First-principles data

L12 ZrRh3 in Pm-3m / rev-vdW-DF2 / bulk modulus K: 225 GPa
CsCl-type ZrCo / r2SCAN+D4 / net magnetization: 0.49 μ_B/atom
Na2MnGe2Se6 in I4/mcm, tetragonal, on the r2SCAN+rVV10 structure / mBJ / calculated energy band gap: 1.86 eV; vs experiment: optical gap 1.93 eV (an indirect gap, at an unstated temperature, by UV-vis-NIR spectroscopy)
Cs2Sb in Pnma, orthorhombic / BEEF-vdW / a-axis lattice constant: 16.788 Å / b-axis length: 6.564 Å / c-axis lattice parameter: 11.531 Å; vs experiment: a = 15.985, b = 6.319, c = 10.995 Å (diffraction, on the paper's own axes)
perovskite KMgF3 in Pm-3m, cubic / HSE06+D3 / G_iso: 52.3 GPa / isotropic Young's modulus: 129 GPa / Poisson's ratio (polycrystalline average): 0.229 / second-order elastic constant C11: 152 GPa / second-order elastic constant C12: 43.0 GPa / second-order elastic constant C13: 43.0 GPa; vs experiment: shear modulus 47 GPa (cubic perovskite), Poisson's ratio 0.234 (cubic perovskite, 298 K, Hill average of single-crystal elastic constants, ultrasonic pulse), C11 138.5 GPa (298 K, ultrasonic pulse superposition), C12 44.1 GPa (298 K, ultrasonic pulse superposition)
BaMgF4 in Cmc21, orthorhombic / r2SCAN+D3 / high-frequency dielectric constant: 2.24
In2Te3 in Imm2, orthorhombic / revTPSS / mean atomic volume: 36.4 Å³/atom; vs experiment: In2Te3 (F-43m): volume 35.18 Å³/atom (diffraction)
TlTiO(PO4) in Pna21, orthorhombic / PBE0 / mean atomic volume: 13.9 Å³/atom; vs experiment: volume 13.72 Å³/atom (293 K, diffraction)
BaV6O11 in P63/mmc, hexagonal / DFT-LDA / mean atomic volume: 10.0 Å³/atom
Heusler Co2VGa / vdW-DF-cx / Co spin magnetic moment ms: 0.92 Bohr magnetons / V spin magnetic moment ms: 0.21 Bohr magnetons
α-CsCl in Pm-3m, cubic / AM05 / second-order elastic constant C33: 32.7 GPa / second-order elastic constant C44: 5.3 GPa / second-order elastic constant C66: 5.3 GPa; vs experiment: C44 8.04 GPa (CsCl type, single crystal, 298 K)
Mo2S3 in P21/m, monoclinic / SCAN / E_f: -0.79 eV atom⁻¹; vs experiment: formation enthalpy -427 kJ/mol (298 K)
reedmergnerite (NaSi3BO8) / r2SCANh / bulk modulus K: 77 GPa; vs experiment: bulk modulus 68.7 GPa (triclinic feldspar, B ordered in T1o, high-pressure powder X-ray diffraction)
cubic spinel CdCr2O4, on the r2SCAN+U structure / HSE (remark: on the structure from r²SCAN+U) / high-frequency dielectric constant: 4.46; vs experiment: electronic permittivity 4.6 (cubic spinel, single crystal, infrared reflectivity fit)
Ba2CuTeO6 in C2/m, monoclinic / BLYP (remark: it relaxed far from the starting structure) / E_f: -1.78 eV atom⁻¹
Th3P4-type Nd3Te4 / RPBE / E_f: -1.39 eV atom⁻¹
Rb4Ge(P2Se6)2 in Pca21, orthorhombic / PBE0 / E_f: -0.64 eV atom⁻¹
Na2Zn3(SeO3)4 in C2/c, monoclinic / vdW-DF2 / mean atomic volume: 15.4 Å³/atom; vs experiment: volume 14.16 Å³/atom (293 K, diffraction)
infinite-layer LaNiO2 / r2SCANh / G_iso: 77.0 GPa / isotropic Young's modulus: 199 GPa / Poisson's ratio (polycrystalline average): 0.294 / second-order elastic constant C11: 333 GPa / second-order elastic constant C12: 143 GPa / second-order elastic constant C13: 65.6 GPa
brannerite-type MgV2O6 in C2/m / vdW-DF3-opt2 / calculated min. direct gap: 2.56 eV
spinel FeCr2O4 / r2SCANh / calculated energy band gap: 2.22 eV; vs experiment: FeCr2O4 (Fddd): band gap 2.5 eV (single crystal, 10 K, optical conductivity onset from reflectivity)
bismoclite (BiOCl) / GGA-PBEsol / top Γ-point phonon frequency ν_max with the long-range dipole-dipole (LO-TO) correction: 522 cm⁻¹
LaRu4Sb12 in Im-3, cubic / MS2 / mean atomic volume: 23.6 Å³/atom
CeNiC2 in Amm2, orthorhombic / RPBE / E_f: -0.21 eV atom⁻¹